Calculated properties

Nb5CrN6 (space group C2/m) by PBEsol (remark: not the ground state) → volume 10.2 Å^3/atom
Mg4Sn3GeN8 (space group P1) by r2SCAN → volume 13.3 Å^3/atom
CSi4 (space group Imm2, orthorhombic), +1.5% biaxial strain in the (001) plane by PBEsol → volume 15.7 Å^3/atom
CdCoAl4O8 (space group F-43m, cubic) by PBEsol → volume 10.0 Å^3/atom
hcp aluminum (space group P6_3/mmc, hexagonal) by WC → volume 16.5 Å^3/atom; vs measured: Al (Fm-3m): volume = 16.60 Å³/atom (diffraction)
Ag3PO4 (silver phosphate) (space group P-43m, cubic) by MACE-MPA-0 (machine-learned potential) → volume 15.0 Å^3/atom; vs measured: Ag3PO4 (P-43n): volume = 13.68 Å³/atom (diffraction)
Y2C3N6 (space group C2/m, monoclinic) by PET-MAD-S 1.6 (machine-learned potential) → volume 12.8 Å^3/atom
TiMoHfO9 (space group P4mm) by HSE06 (remark: doubtful: it relaxed to a cell whose proportions differ from the given one's by over 8%) → volume 16.0 Å^3/atom
Hf3PtSe8 (space group P1, triclinic), -3% biaxial strain in the (001) plane by HSE06+D3 → volume 23.7 Å^3/atom
Ca2VO4 (space group I-42d), spins ferromagnetic by r2SCAN → volume 15.0 Å^3/atom
Ti2WCo3AlGe2 (space group Pm, monoclinic) by PET-OMat-S (machine-learned potential) → volume 13.7 Å^3/atom
In5Ga3Se7S (space group P3m1), +0.8% biaxial strain in the (0001) plane by MACE-MPA-0+D3(BJ) (machine-learned potential) → volume 28.2 Å^3/atom
Hf7TiC2N2 (space group Pmm2, orthorhombic) by PBEsol → volume 15.1 Å^3/atom
InGa3Al4N8 (space group P3m1, trigonal), at 12 GPa by r2SCAN → volume 10.8 Å^3/atom
Pb2O3 (lead sesquioxide) (space group R-3, rhombohedral) by vdW-DF-C09 (remark: doubtful: it relaxed to a cell whose proportions differ from the given one's by over 8%) → volume 16.6 Å^3/atom; vs measured: Pb2O3 (P21/c): volume = 15.28 Å³/atom (diffraction)
BaNbP2 (space group R-3m, rhombohedral) by r2SCAN → volume 22.6 Å^3/atom